Computed values

intermetallic Mn2IrNi in C2/m, no. 12 was studied in SevenNet-0 (machine-learned potential), where its compression modulus equals 343 GPa.

Within DFT (LDA), rock-salt HfN in Fm-3m, no. 225 is found to have a DOS within ~0.2 eV of E_F of 0.295 states/eV per atom, a mean carrier speed at the Fermi energy of 11.15 10⁵ m/s, a Hill-averaged shear modulus G_H of 177.5 GPa, a Hill Young's modulus E_H of 446.8 GPa, an elastic constant C11 of 689.7 GPa and an elastic constant C12 of 118.4 GPa. Experimentally, it has a shear modulus of 202 GPa (cubic), a Young's modulus of 530 GPa (fcc), a C11 of 679 GPa (295 K, neutron scattering) and a C12 of 119 GPa (rock salt).

tetragonal PbO ((001) biaxial strain, ε = +0.75%) was studied in DFT (LDA), where its theoretical band gap E_g equals 1.04 eV. Experimentally, unstrained PbO (tetragonal, P4/nmm) has a band gap of 1.9 eV (indirect).

CsSbF6 in R-3, no. 148 was studied in PBE0, where its theoretical band gap E_g equals 7.91 eV.

the cobalt nickel tin silicide CoNiSnSi in P4mm, no. 99 ((001) biaxial strain, ε = -1%) was studied in DFT (LDA), where its length of lattice vector a equals 3.174 Å, its length of lattice vector c equals 5.223 Å, its calculated density equals 8.345 g cm⁻³, its nearest-neighbor distance averaged over all atoms equals 2.325 Å, its distance from tin to the closest atom in its first coordination shell equals 2.510 Å and its d_max from Sn to its first coordination shell equals 3.174 Å.

the titanium tin sulfide TiSn3S8 in R-3m, no. 166 (in the unit cell of HfSn3S8) was studied in MACE-MPA-0 (machine-learned potential), where its min. optical phonon freq. at Γ (imag. as negative) equals 48.48 cm⁻¹.

intermetallic TiWAl in P-6m2, no. 187 was studied in DFT-PBEsol (remark: without LO-TO splitting), where its highest Γ-point phonon frequency equals 303 cm⁻¹.

CSi3 in P3m1, no. 156 was studied in DFT-PBEsol, where its length of lattice vector a equals 3.355 Å, its length of lattice vector c equals 5.923 Å, its calculated density equals 2.769 g cm⁻³, its nearest-neighbor distance averaged over all atoms equals 2.018 Å, its distance from silicon to the closest atom in its first coordination shell equals 1.910 Å and its d_max from Si to its first coordination shell equals 2.347 Å.

Within r2SCAN+rVV10, Si4C3Ge in Amm2, no. 38 is found to have a DOS within ~0.2 eV of E_F of 0.092 states/eV per atom.

Within MACE-MPA-0 (machine-learned potential), BaSrZr2O6 in Pmm2 is found to have a volume of 15.1 Å³/atom.

Within PW91, the tantalum vanadium carbide TaVC2 in P4/mmm, no. 123 is found to have a volume of 10.3 Å³/atom.

Within MACE-MPA-0 (machine-learned potential), the hafnium bismuth sulfide Hf3Bi2S3 in P-62m, no. 189 is found to have a heat of formation of -0.83 eV/atom.

diamond cubic Si was studied in DFT-PBE, where its compression modulus equals 89 GPa. In experiments on it, the bulk modulus is 98 GPa (diamond).

intermetallic SnBi in Cmce, no. 64 was studied in DFT-PBEsol, where its theoretical band gap E_g equals 0.00 eV.

HfTi3C3N in R3m (-1.5% biaxial strain in the (0001) plane) was studied in GFN1-xTB (tight binding), where its volume equals 9.9 Å³/atom.

Within DFT (r2SCAN), the aluminum boride AlB2 in P6/mmm, no. 191 is found to have a volume of 8.5 Å³/atom.